DFT results

| crystal | symmetry | experiment | theory | remark | result |
|---|---|---|---|---|---|
| monoclinic Mn2O7Se2 | C2, No. 5 | - | r²SCAN+U+rVV10 | the magnetic order is undecided | largest atomic moment 3.25 μB; magnetisation 0.57 T; lead of parallel spins over the best other order 0.0 meV per magnetic atom |
| tetragonal CoSrO2 | I-42d, No. 122 | - | r2SCAN | - | largest atomic moment 2.35 μB; magnetisation 0.00 T; lead of parallel spins over the best other order -12.8 meV per magnetic atom |
| hexagonal Cu3Mn3GeAs2 | P-62m, No. 189 | - | PBE | - | largest atomic moment 3.51 μB; magnetisation 0.00 T; size of the spin polarisation at Fermi level 0.0 %; lead of parallel spins over the best other order -145 meV per magnetic atom |
| orthorhombic FeCuSiO4 | Fdd2, No. 43 | - | r²SCAN+rVV10 | - | largest atomic moment 3.71 μB; magnetisation 0.00 T; lead of parallel spins over the best other order -61 meV per magnetic atom |
| tetragonal TiMn2O6 | P4_2/mnm, No. 136 | - | r²SCAN+U | - | largest atomic moment 2.53 μB; magnetisation 0.00 T; lead of parallel spins over the best other order -14 meV per magnetic atom |
| orthorhombic NiUGe | Imm2, No. 44 | - | r2SCAN | - | largest atomic moment 2.17 μB; magnetisation 0.00 T; size of the spin polarisation at Fermi level 0.0 %; lead of parallel spins over the best other order -66.4 meV per magnetic atom |
| monoclinic Co2H3 | C2/m, No. 12 | - | r2SCAN | - | largest atomic moment 1.45 μB; magnetisation 0.00 T; lead of parallel spins over the best other order -119 meV per magnetic atom |
| monoclinic OsCrBr8 | C2, No. 5 | - | r²SCAN+rVV10 | - | largest atomic moment 2.68 μB; magnetisation 0.00 T; lead of parallel spins over the best other order -41.8 meV per magnetic atom |
| tetragonal Mg2YbKO4 | P4/mmm, No. 123 | - | r2SCAN | - | largest atomic moment 0.86 μB; magnetisation 0.00 T; lead of parallel spins over the best other order -5 meV per magnetic atom |
| Sr3Ca2Fe3O12 | P1 | - | r²SCAN+U | - | largest atomic moment 3.28 μB; magnetisation 0.57 T; size of the spin polarisation at Fermi level 100 %; lead of parallel spins over the best other order 8 meV per magnetic atom |
| monoclinic MnCoSiO4 | Cc, No. 9 | - | r²SCAN+U | - | largest atomic moment 4.06 μB; magnetisation 0.00 T; lead of parallel spins over the best other order -38 meV per magnetic atom |
| cubic manganese dioxide | Pa-3, No. 205 | MnO2 (rutile, P42/mnm): ordered moment 2.34 μB (for Mn, neutron scattering) | r²SCAN+U | - | largest atomic moment 4.23 μB; magnetisation 0.00 T; lead of parallel spins over the best other order -46 meV per magnetic atom |
| monoclinic cesium chromium triiodide | C2/c, No. 15 | CsCrI3 (β, Pbcn): ordered moment 3.16 μB (for Cr, 1.2 K, neutron diffraction) | r2SCAN | - | largest atomic moment 3.69 μB; magnetisation 0.00 T; lead of parallel spins over the best other order -8.5 meV per magnetic atom |
| monoclinic titanium(III) oxide | C2/c, No. 15 | - | r²SCAN+U | - | largest atomic moment 0.64 μB; magnetisation 0.00 T; lead of parallel spins over the best other order -120 meV per magnetic atom |
| orthorhombic Mo2NiO6 | P2_12_12, No. 18 | - | HSE06 | - | largest atomic moment 1.70 μB; magnetisation 0.00 T; lead of parallel spins over the best other order -11 meV per magnetic atom |
| triclinic CrCuF8 | P-1, No. 2 | - | r²SCAN+U | the magnetic order is undecided | largest atomic moment 1.15 μB; magnetisation 0.00 T; lead of parallel spins over the best other order -66 meV per magnetic atom |
| CdFeO3 | Pnma | - | r²SCAN+U | - | largest atomic moment 3.75 μB; magnetisation 0.88 T; size of the spin polarisation at Fermi level 100 %; lead of parallel spins over the best other order 14 meV per magnetic atom |
| cubic lanthanum nickel manganite | Fm-3m, No. 225 | La2NiMnO6 (double perovskite): ordered moment 3 μB (ceramic, for Mn, neutron diffraction); La2NiMnO6 (double perovskite, P21/c): saturation moment per atom 0.496 μB (ceramic, low temperature) | r²SCAN+U | - | largest atomic moment 2.72 μB; magnetisation 0.51 T; lead of parallel spins over the best other order 52 meV per magnetic atom |
| cubic NbCrEuSrO6 | F-43m, No. 216 | - | r2SCAN | - | largest atomic moment 6.73 μB; magnetisation 0.38 T; size of the spin polarisation at Fermi level 100 % |
| rhombohedral MnNi2TeO6 | R3, No. 146 | - | r²SCAN+U | - | largest atomic moment 4.16 μB; magnetisation 0.00 T; lead of parallel spins over the best other order -21 meV per magnetic atom |
| orthorhombic W2HI2Br3 | Ama2, No. 40 | - | r²SCAN+U+rVV10 | - | largest atomic moment 1.15 μB; magnetisation 0.28 T |
| MnSbSe2Br | Pnma | - | r²SCAN+rVV10 | - | largest atomic moment 4.37 μB; magnetisation 0.00 T; lead of parallel spins over the best other order -28 meV per magnetic atom |
| tetragonal MnNaRb2F6 | I4/mmm, No. 139 | - | r²SCAN+U | the magnetic order is undecided | largest atomic moment 3.30 μB; magnetisation 0.31 T; lead of parallel spins over the best other order 0.0 meV per magnetic atom |
| orthorhombic TiAgCsF7 | Cmcm, No. 63 | - | r²SCAN+U | - | largest atomic moment 0.41 μB; magnetisation 0.00 T; lead of parallel spins over the best other order -25 meV per magnetic atom |